Simulation summary

Task: estimate the HSE06@PBE result for the (0001) facet of quartz-type GeO₂ (7.7 Å film).
Answer: CBM depth below vacuum 5.31 eV

Q: What does PBE give for the (110) facet of CoFe₂Pd (P4/mmm) (7.8 Å film)?
A: The nearest-neighbor distance averaged over all atoms is 2.460 Å, the film thickness (nucleus to nucleus) is 5.904 Å and the shortest interatomic contact is 2.378 Å.

Q: What does LDA give for AlN (Fm3̄m)?
A: The average volume per atom is 8.1 Å^3/atom.
Measurements on AlN (P63mc) find a volume of 10.43 Å³/atom (diffraction).

Q: What does r²SCAN+D3(BJ) give for orthorhombic SiP2 (Pbam)?
A: The electron band mass is 0.32 m₀.

Task: estimate the LDA result for Si substituting for Ga in a sheet of GaTeCl (1 in 12).
Answer: energy of substitution 1.66 eV

Q: What does PET-OMat-S (machine-learned potential) give for the (112̄0) facet of MnSb₂Si (P3m1) (6.0 Å film)?
A: The surface energy is 0.26 J/m2.

Q: What does PBE+D3(BJ) give for a sheet of Bi3SbSeTe5 (Pm) (1 layer) (remark: doubtful)?
A: The CBM depth below vacuum is 4.32 eV.

Task: estimate the PBE result for Sn substituting for In in InAlS3 (P63/mmc) (25% Sn).
Answer: calculated largest energy gap near the Fermi level 0.579 eV and calculated electronic gap between occupied and empty levels 0.000 eV

Task: estimate the PBEsol result for the neutral Te vacancy (V_Te) (next to 1 Hf and 2 Zr) in a sheet of HfS₂Te₂Zr (36-atom cell) (remark: doubtful).
Answer: workfunction 4.57 eV

Task: estimate the PBEsol result for the (110) surface of BeCo2Si (Fm-3m) (3.8 Å film).
Answer: nearest-neighbor distance averaged over all atoms 2.243 Å, film thickness (nucleus to nucleus) 1.978 Å and shortest interatomic contact 2.223 Å

Task: estimate the PBEsol result for substitutional N on the O site (N_O) (next to 1 Co, 1 Pt and 2 Zn) in CoO₄Pt₂Zn (P2/m) (1 in 16).
Answer: cell parameter a 5.034 Å, cell parameter along the b axis 2.821 Å, lattice parameter c 6.235 Å, mean distance between the dopant and its 4 nearest neighbours 1.930 Å and per-atom volume change ΔV/V_0 0.010 %

Q: What does HSE06@PBE give for an isolated sheet of β-GaSe (P6₃/mmc) (2 layers)?
A: The CBM depth below vacuum is 3.60 eV.
In experiments on GaSe (phase not stated), the electron affinity is 3.35 eV.